{"compound": "CaCuAl", "space_group": "I4/mmm, tetragonal", "method": "MACE-MPA-0 (machine-learned potential)", "volume [Å³/atom]": 21.9}
{"compound": "Cu5Zn4Sn", "space_group": "P4/mmm, tetragonal", "method": "r2SCAN meta-GGA", "volume [Å³/atom]": 13.6}
{"compound": "RuZn4Cd2", "space_group": "I4/mmm", "method": "PET-OMat-S (machine-learned potential)", "volume [Å³/atom]": 17.4}
{"compound": "CdHgZn2S4", "space_group": "I-4", "method": "PET-OMAD-S (machine-learned potential)", "volume [Å³/atom]": 21.9}
{"compound": "CdZn4STe4", "space_group": "Cm", "method": "r2SCAN meta-GGA", "volume [Å³/atom]": 27.9}
{"compound": "ZrS", "space_group": "I41md, tetragonal", "method": "r2SCAN meta-GGA", "volume [Å³/atom]": 17.9, "expt.": "ZrS (P4/nmm): volume = 19.88 Å³/atom (diffraction)"}
{"compound": "GeHfO3", "space_group": "R3m, rhombohedral", "method": "HSE06 hybrid DFT", "volume [Å³/atom]": 14.1}
{"compound": "ordered HfCuSn0.5Si0.5As0.25P0.75", "space_group": "Fmm2, orthorhombic", "method": "DFT (PBEsol)", "volume [Å³/atom]": 15.9}
{"compound": "Zn2NBr", "space_group": "Pna21", "method": "DFT (PBEsol)", "volume [Å³/atom]": 17.5}
{"compound": "Cu4Ag2Al9", "space_group": "C2", "method": "r2SCAN meta-GGA", "volume [Å³/atom]": 14.6}
{"compound": "LiCeCu2P2", "space_group": "P-3m1, trigonal", "method": "DFT (PBEsol)", "volume [Å³/atom]": 15.0}
{"compound": "TiNi4Al5", "space_group": "P4/mmm, tetragonal", "method": "MEAM (force field)", "remark": "doubtful: it relaxed to a cell whose proportions differ from the given one's by over 8%", "volume [Å³/atom]": 12.9}